{"compound": "La3IrNi2Zn3", "system": "film with its surfaces parallel to the (10-10) planes, ~12 Å thick, indexed on the ordered crystal's axes, outermost La replaced by Ce", "method": "GGA-PBEsol", "density of states N(E) averaged over approximately EF ± 0.2 eV [states/eV per atom]": 1.502, "electron spin polarization in an energy window around EF [%]": 45.25, "largest single-site spin moment (m_max) [μ_B]": 0.621}
{"compound": "Fe2Co3Al", "space_group": "P2/m", "method": "MACE-MPA-0 (machine-learned potential)", "V/N [Å³/atom]": 11.7}
{"compound": "ordered ReS0.5Te1.5", "space_group": "P-1", "system": "ultrathin sheet, 2 layers thick", "method": "r2SCAN+D3(BJ)-ATM", "IP [eV]": 4.97}
{"compound": "SnI2O6F2", "system": "Cl_O center (site 1 of 3) in a sheet, 1 out of 18", "method": "r²SCAN", "remark": "doubtful", "IP [eV]": 6.39}
{"compound": "O3-LiMoO2", "method": "r²SCAN", "cell length a [Å]": 2.768, "cell length c [Å]": 16.07, "D_calc [g/cm3]": 6.300, "mean nearest-neighbour (NN) spacing [Å]": 2.069, "smallest interatomic separation [Å]": 2.052, "experiment": "a = 2.866, c = 15.474 Å (neutron powder diffraction)"}
{"compound": "Sc2IrO6", "space_group": "P42/mnm", "system": "Sr_Sc center, 1 out of 8", "method": "MS-PBEl", "remark": "doubtful: it includes the strain energy of another functional's geometry", "substitution energy [eV]": 4.12}
{"compound": "magnesium selenate", "space_group": "I-4", "method": "r²SCAN", "average electron effective mass [m₀]": 0.65}
{"compound": "6R-tantalum disulfide", "system": "Te_Ta center (site 2 of 2), 1 out of 8", "method": "optB88-vdW", "substitution energy [eV]": 5.55}
{"compound": "ordered MoSe1.25Te0.75", "space_group": "Pm", "system": "neutral Se_Mo center (site 3 of 4), 24-atom host supercell, chemical potentials taken from the elemental phases", "method": "r2SCAN+rVV10", "formation enthalpy [eV]": 4.28}
{"compound": "NbWTe4", "space_group": "P-3m1", "system": "In_W center, 1 out of 6", "method": "r2SCAN+rVV10", "cell length a [Å]": 3.663, "cell length c [Å]": 28.04, "avg. dopant–NN distance (6 neighbors) [Å]": 2.965, "relative change in mean atomic volume [%]": 2.418}
{"compound": "La2Ni2Sn", "space_group": "P4/mbm", "system": "neutral Vac_Ni center, 30-atom host supercell, chemical potentials taken from the elemental phases", "method": "PET-OMat-S (machine-learned potential)", "formation enthalpy [eV]": 0.31}
{"compound": "LaYCN2O2", "space_group": "P3m1", "method": "r²SCAN", "cell length a [Å]": 3.858, "cell length c [Å]": 8.302}